Computed values

When the Pd-Au-In-Sn compound Pd2Au2In3Sn in Amm2 (+2.4% uniaxial strain along [001]) is calculated with DFT (LDA), the density of states within about 0.4 eV of the Fermi level is 0.328 states/eV per atom and the uniaxial stress, positive in tension is 1.726 GPa.

When iron nickel boride (FeNiB2) in Pmc2_1 (+2.25% biaxial strain in the (001) plane) is calculated with DFT-PBEsol, the longest distance from Ni to its first shell of neighbours is 2.154 Å and the strain normal to the (001) plane is -2.169 %.

We ran DFT-PBE on Bi2RuFeO6 in R3 (-1.6% uniaxial strain along [0001]) and found that its lattice constant a is 5.681 Å, its lattice constant c is 13.67 Å, its density is 8.748 g/cm³, its mean distance to the nearest neighbour is 2.090 Å, its shortest distance from Ru to its first shell of neighbours is 2.045 Å and its longest distance from Ru to its first shell of neighbours is 2.050 Å.

We ran DFT-r2SCAN on hafnium molybdenum nitride (HfMoN2) in P-3m1 and found that its volume is 10.9 Å³ per atom.

We ran DFT-r2SCAN on Ge3Si3N8 in P-6 and found that its calculated smallest direct gap is 3.823 eV.

When the Mg-Nd compound MgNd in P4/mmm (-1% biaxial strain in the (001) plane) is calculated with DFT-PBEsol, the magnetic moment is 0.00 μB per atom.

We ran DFT-PBE on Li2BiSbS4 in Pmma and found that its volume is 21.1 Å³ per atom.

We ran DFT-PBEsol on tantalum iridium silicide (TaIrSi) in Pnma and found that its volume is 14.5 Å³ per atom. When it is measured, the volume is 14.64 Å³/atom (diffraction).

When potassium tantalum niobium sulfide (K2TaNbS6) in Fm-3m is calculated with PET-MAD-S 1.6+D3(BJ) (machine-learned potential), the lowest optical phonon at the zone centre (negative if imaginary) is -93.67 cm⁻¹.

We ran SevenNet-l3i5 (machine-learned potential) on lead tin titanium oxide (Pb2SnTiO6) in Pmm2 and found that its volume is 14.9 Å³ per atom.

When CuIn in R-3m is calculated with DFT-PBE, the density of states within about 0.2 eV of the Fermi level is 0.376 states/eV per atom and the mean Fermi velocity is 11.87 10⁵ m/s.

We ran WC on hcp Cu (+1.2% biaxial strain in the (11-20) plane) and found that its volume is 11.7 Å³ per atom. In the lab, unstrained Cu (Fm-3m) shows a volume of 11.83 Å³/atom (diffraction).

We ran PW91 on aluminum nitride (AlN) and found that its elastic Debye temperature is 924.6 K. Experiment gives it a Debye temperature of 950 K.

We ran DFT-PBE on Ni-diopside (CaNiSi2O6) and found that its magnetic moment is 0.20 μB per atom.

When hafnium vanadium silicide (HfV3Si4) in Pmm2 is calculated with DFT-PBE, the volume is 14.4 Å³ per atom.

When indium aluminum phosphide (InAl2P3) in P3m1 (-3.6% biaxial strain in the (0001) plane, other dimensions held) is calculated with DFT-HSE06, the calculated band gap is 1.58 eV.